Cr1 Pt5 in P4/mmm, +1% biaxial strain in (001), no Poisson relaxation by vdW-DF2 (remark: doubtful) → maximum local spin moment 2.314 μ_B, strain energy 4.387 meV atom⁻¹, mean biaxial stress (tension positive) 0.240 GPa
Ba2 Cu1 In1 O3 S1 in P4/nmm by HSE06 → computed band gap Eg 1.71 eV
Ca in I4/mmm by MEAM (force field) (remark: doubtful) → B0 18 GPa [lab value: Ca (fcc, Fm-3m): bulk modulus = 17 GPa]
Bi1 Ge1 Rb1 in P63mc by r2SCAN+D3(BJ) → formation energy -0.22 eV per atom
Al2 Se2 Te1 in P1 by MGGAC → electron band mass 0.41 m_e
Cd1 Hg1 Mg1 Te3 in I4mm, at a pressure of 1 GPa by HSE06 → density of electronic states g(E) within roughly 0.2 eV on either side of the Fermi level 0.257 states/eV per atom
Hf1 Ta1 in Pm-3m, (001) biaxial strain, ε = -2.25% by PET-OMAD-S (machine-learned potential) (remark: without LO-TO splitting) → highest Γ-point phonon frequency 144 cm-1
Pd8Se7S in P1 by r2SCAN → atomic volume 19.7 Å3/atom
ordered Ge0.8Si0.2C in Cm by r2SCAN → unit cell dimension a 17.02 Å, b 3.147 Å, unit cell dimension c 4.586 Å, ρ_calc 5.316 g/cc, avg. NN distance rNN 1.844 Å, β (conventional cell) 105.6 °
ordered Ti0.8Zr0.2Fe in P4/mmm, lattice parameters set to Hf4ZrFe5 values by PBEsol → avg. NN distance rNN 2.673 Å, mean bond length between the Ti site and its 8 nearest neighbours 2.667 Å
B2 Ga1 Lu1 O6 in R-3, (0001) biaxial strain, ε = -3% by SevenNet-0 (machine-learned potential) → atomic volume 9.8 Å3/atom
Mn1 Te2 in Fd-3m by SCAN+rVV10 → formation energy -0.36 eV per atom [lab value: Mn1 Te2 (Pa-3): formation enthalpy = -125.6 kJ/mol]
Bi2 Ge3 O9 in P63/m, (0001) biaxial strain, ε = +1.5% by r2SCAN → strain perpendicular to the (0001) plane -1.181 %
Ni3 Pd1 Sc4 in R-3m by RPA@r2SCAN → formation energy -0.58 eV per atom
ordered SnS0.75Se0.25 in Amm2 by r2SCAN+rVV10 → ρ_calc 5.482 g/cc, avg. NN distance rNN 2.607 Å, unit cell dimension a 8.226 Å, b 4.115 Å, unit cell dimension c 11.63 Å, mean bond length between the Sn site and its 5 nearest neighbours 2.860 Å
C10H4F2O2Te in Pnma by HSE06+D3 → computed band gap Eg 3.73 eV
BiInF6 in R-3 by PET-MAD-S 1.6 (machine-learned potential) → atomic volume 16.3 Å3/atom
AuCu3-type UAl3, +2.25% strain along the [001] axis, no transverse cell relaxation by HSE06 (remark: not the ground state; doubtful; without LO-TO splitting) → highest Γ-point phonon frequency 260 cm-1
α-KrF2, at a pressure of 0.5 GPa by HSE06+D3 → volumetric strain -4.678 %
Bi1 S1 Sc2 in R-3m by PBEsol → atomic volume 21.1 Å3/atom
O2 Ta1 in P21/c by HSE06 (remark: doubtful: it includes the strain energy of another functional's geometry) → ΔE relative to the rutile structure -63.39 meV atom⁻¹
orthorhombic MgSiN2 in Pna21, +1.6% uniaxial strain along [001] by HSE06 → computed direct band gap 5.904 eV, hole effective mass (harmonic mean over directions) 1.363 m_e, strain energy 2.544 meV atom⁻¹, applied uniaxial stress (σ > 0 for tension) 4.914 GPa [lab value: MgSiN2 (Pna21): smallest direct gap = 6.35 eV (film, optical transmittance)]
Mo1 Ni1 O4 in Cmcm, AFM ↑↑↓↓ by PBEsol → avg. NN distance rNN 1.807 Å
Br2 Ge1 Lu2 in P-3m1 by PET-OMAD-S+D3(BJ) (machine-learned potential) → B0 31 GPa
Co1 Ni1 Sb4 V2 in P-3m1 by PBEsol+DMFT → maximum PM-phase persistent d-shell moment 0.697 μ_B, largest unscreened (instantaneous) d-shell local moment 2.119 μ_B, quasiparticle mass enhancement 1.531
C2H6Zn in P21/c, at a pressure of 1 GPa by r2SCAN+D3(BJ) → unit cell dimension a 6.654 Å, b 6.877 Å, unit cell dimension c 7.621 Å, ρ_calc 2.071 g/cc, avg. NN distance rNN 1.184 Å, shortest Zn–neighbor distance in the first coordination shell 1.925 Å
Se1 Sn1, 2D sheet, biaxial strain ε∥ = +1.5% by LDA → CBM depth below vacuum 3.83 eV
Cu3 K2 P2 Rb1 in R-3m, +0.75% [11-20] uniaxial strain by r2SCAN+rVV10 → atomic volume 23.1 Å3/atom
Hf1 Se6 V1 Zr1 in R3 by vdW-DF (remark: doubtful: it includes the strain energy of another functional's geometry) → formation energy -1.11 eV per atom
ordered Li0.5Na0.5AlSe2 in Amm2 by HSE06 → energy relative to the I-42m ordering 7.056 meV atom⁻¹
Ag1 Ga2 Pt3 in P4/mmm by optB88-vdW → computed band gap Eg 0.00 eV
Fe2 Ni3 Pd3 in Pm, (001) biaxial strain, ε = +1.5% by PET-OMat-S (machine-learned potential) → strain energy 5.226 meV atom⁻¹, mean biaxial stress (tension positive) 4.182 GPa